crystal, space group, system, functional, result, experiment
InAlN2, P3m1, at 6 GPa, PET-OMAD-S (machine-learned potential), volume 12.5 Å³/atom, -
AuSb2, Pnnm, -, PET-OMAD-S (machine-learned potential), volume 25.8 Å³/atom, AuSb2 (Fm-3m): volume 24.57 Å³/atom (diffraction)
HfCu3SeS3, R3m, -, r2SCAN+SOC, formation energy -0.70 eV/atom, -
anatase TiO2, -, +1.6% (001) biaxial strain, PBEsol, strain normal to the (001) plane -2.264 %, -
MgZn4S3Te2, Cm, -, HISS+SOC, theoretical band gap 2.57 eV, -
CaMgZn2Al, I-4m2, -1.5% (001) biaxial strain, PET-OMat-S (machine-learned potential), lowest optical phonon at the zone centre (negative if imaginary) 111.1 cm⁻¹, -
CrB-type VB, Cmcm, +1.2% (100) biaxial strain, LDA, density of states within about 0.2 eV of the Fermi level 0.325 states/eV per atom; mean Fermi velocity 3.916 10⁵ m/s, -
BaPdAgCd, R3m, -, MACE-MPA-0 (machine-learned potential), lowest optical phonon at the zone centre (negative if imaginary) 50.96 cm⁻¹, -
ordered Mg0.25Cd0.5Hg0.25Se0.25Te0.75, Cm, -, HSE06, theoretical band gap 1.24 eV, -
BaZnCu2, C2/m, -, r2SCAN, volume 22.3 Å³/atom, -
ZrTi2O, Cmmm, -, PBEsol, formation energy -1.52 eV/atom, -
CaZrPd2, P4/mmm, -, HSEsol, density of states within about 0.2 eV of the Fermi level 0.477 states/eV per atom, -